How well do first-principles methods describe LaRh3B2 (P6/mmm)?

Lattice constant a
- expt.: 5.484 Å (hexagonal kagome-layered structure, powder X-ray diffraction refinement)
- expt.: 5.483 Å (hexagonal kagome-layered structure, earlier experiment)
- expt.: 5.48 Å (CeCo3B2 type)
- expt.: 5.486 Å (hexagonal kagome-layered structure, powder X-ray diffraction refinement)
- calculated, PBEsol: 5.438 Å
- calculated, r2SCAN: 5.488 Å

Superconducting temperature
- expt.: 2.82 K (CaCu5 type)
- expt.: 2.7 K (CeCo3B2 type)
- expt.: 2.5 K (roughly, from the heat capacity, on a polycrystal)
- calculated, r²SCAN, by McMillan's formula: 6.9 K
- calculated, r²SCAN, by Allen and Dynes formula: 7.3 K
- calculated, r2SCAN: 6.1 K
- calculated, isotropic Eliashberg theory in PBEsol: 4.7 K
- calculated, anisotropic Eliashberg theory in r²SCAN: 7.6 K
- calculated, anisotropic Eliashberg theory in PBEsol: 5.9 K
- calculated, isotropic Eliashberg theory in r²SCAN: 6.5 K

Debye temperature
- expt.: 518 K (hexagonal kagome-layered structure, calorimetric, heat capacity)
- calculated, r2SCAN: 444 K

Volume
- expt.: 13.63 Å³/atom (diffraction)
- calculated, PET-MAD-S 1.6 (machine-learned potential): 13.63 Å³/atom
- calculated, r²SCAN+rVV10: 13.52 Å³/atom
- calculated, PBEsol: 13.35 Å³/atom
- calculated, SevenNet-0 (machine-learned potential): 13.93 Å³/atom
- calculated, r2SCAN: 13.64 Å³/atom
- calculated, MACE-MPA-0 (machine-learned potential): 13.93 Å³/atom
- calculated, PBE: 13.8 Å³/atom
- calculated, SevenNet-l3i5 (machine-learned potential): 13.9 Å³/atom
- calculated, BEEF-vdW: 13.97 Å³/atom

Electron-phonon coupling
- expt.: 0.43 (hexagonal kagome-layered structure, by McMillan's formula, heat capacity with McMillan formula)
- calculated, r2SCAN: 0.83
- calculated, PBEsol: 0.751
- calculated, linear response in r²SCAN: 0.85
- calculated, linear response in PBEsol: 0.72

Band gap
- expt.: 0 eV (CaCu5 type, a metal, no gap)
- calculated, r2SCAN: 0.00 eV
- calculated, PBEsol: 0.00 eV
- calculated, LAK: 0.00 eV
- calculated, LDA: 0.00 eV
- calculated, optB88-vdW: 0.00 eV
- calculated, r²SCAN+rVV10: 0.00 eV
- calculated, WC: 0.00 eV
- calculated, PBE: 0.00 eV
- calculated, MS2: 0.00 eV
- calculated, PBEsol+DMFT: 0.00 eV
- calculated, BEEF-vdW: 0.00 eV

Lattice constant c
- expt.: 3.142 Å (hexagonal kagome-layered structure, earlier experiment)
- expt.: 3.141 Å (diffraction)
- expt.: 3.139 Å (hexagonal kagome-layered structure, powder X-ray diffraction refinement)
- expt.: 3.137 Å (CeCo3B2 type)
- calculated, PBEsol: 3.124 Å
- calculated, r2SCAN: 3.141 Å